Computed values

Within HSE06+D3, a sheet of Bi2Sb4S3Te6 (Cm) (1 layer) is found to have a mean distance to the nearest neighbour of 2.852 Å, a height between the outermost atoms of 7.478 Å, a lattice constant a of 4.155 Å and a lattice constant b of 21.58 Å.
MoTa₂CN₂ (Pm) was studied in LDA, where its density of states within about 0.4 eV of the Fermi level equals 0.208 states/eV per atom.
Within r²SCAN+rVV10, a (11-20)-oriented PdFeLa₂O₆ surface (R-3) (slab thickness = 8.5 Å) (remark: not the ground state) is found to have a magnetic moment of 0.40 μB per atom.
a (100)-oriented Al₄Ni₂CoIr surface (I4mm) (slab thickness = 6.0 Å) was studied in HSE06 (remark: doubtful: it includes the strain energy of another functional's geometry), where its surface energy equals 2.03 J/m².
In the lab, undoped GaSe (P63/mmc) shows a band gap of 2.0 eV. Within r²SCAN+D3(BJ), Fe substituting for Se in beta-GaSe (P63/mmc) (1 in 16) (remark: doubtful: the moment doesn't fit the electron count, so bands are partly filled on this k-mesh) is found to have a computed widest gap near the Fermi level of 0.544 eV and a computed gap between filled and empty levels of 0.000 eV.
a (010)-oriented Pt₃Fe₂ surface (Fdd2) (slab thickness = 12.9 Å) was studied in MS-PBEl (remark: doubtful: it includes the strain energy of another functional's geometry), where its surface energy equals 1.89 J/m².
Neutral Vac_Pt (8-fold site) in Pt₅Nb₄Ge₅ (C2) (calculated in a cell of 28 atoms) was studied in revTPSS, where its computed widest gap near the Fermi level equals 0.624 eV and its computed gap between filled and empty levels equals 0.624 eV.
Within r2SCAN, a (100)-oriented AuLiS₂ surface (C2/m) (slab thickness = 13.4 Å) is found to have a surface energy of 0.23 J/m².